Calculated properties

When C4 Cr1 Eu2 (Ibam, no. 72) is calculated with PBE+U, the cell length a is 8.046 Å, the cell length b is 10.33 Å and the lattice constant c is 5.432 Å.
We ran PBE+D3(BJ) on ordered In0.5Ga0.5Se (P-3m1, no. 164) and found that its me* is 0.08 m_0.
When Ag1 Ge2 Y2 (P4/mbm, no. 127) ((100) plane strained biaxially by +2%, remaining dimensions unchanged) is calculated with PET-OMAD-S (machine-learned potential), the elastic strain energy is 9.068 meV/atom and the mean in-plane stress (negative in compression) is 3.321 GPa.
We ran GGA-PBE on Ga2AlAs3 (Cm) and found that its hole effective mass mh* harmonically averaged over directions is 0.092 m_0.
When PbTiO3 (P4mm) is measured, the electronic permittivity is 7 (300 K) and the refractive index is 2.668 (ceramic, at 633 nm, 300 K, ellipsometry). When tetragonal PbTiO3 (P4mm) is calculated with GGA-PBE, the mean high-frequency relative permittivity is 7.021, the zero-frequency electronic refractive index (directional average) is 2.650 and the optical birefringence (extraordinary minus ordinary) is -0.106.
We ran r2SCAN meta-GGA on Ta2GaC MAX phase (P6_3/mmc, no. 194) and found that its density of states N(E) averaged over approximately EF ± 0.2 eV is 0.367 states/eV per atom.
We ran r2SCAN meta-GGA on Cd5 Pb1 S2 Se4 (Cm, no. 8) (uniaxially strained by -1.5% along [010]) and found that its volume per atom is 29 Å3/atom.
We ran GGA-PBE on WMoN2 (P63/mmc) (+1.5% biaxial strain in the (0001) plane, other dimensions held) (remark: without LO-TO splitting) and found that its top zone-centre optical mode is 525 cm-1.
When Ba2 Hf1 O6 Zr1 (P4/mmm, no. 123) is calculated with HSE03, the theoretical electronic band gap is 4.6 eV.
We ran GGA-PBEsol on Se1 Ti1 (P6_3/mmc, no. 194) (constrained to the TiTe lattice) and found that its density of states N(E) averaged over approximately EF ± 0.2 eV is 0.966 states/eV per atom and its average Fermi velocity is 1.948 10⁵ m/s.
When Ni1 Pt2 Ru1 (P4/mmm, no. 123) is calculated with GGA-PBEsol, the softest optical mode frequency at q = 0 (negative if unstable) is 115.7 cm-1.
When ordered AlAs0.5Sb0.5 (P-4m2, no. 115) is calculated with PBE+D3(BJ), the me* is 0.14 m_0.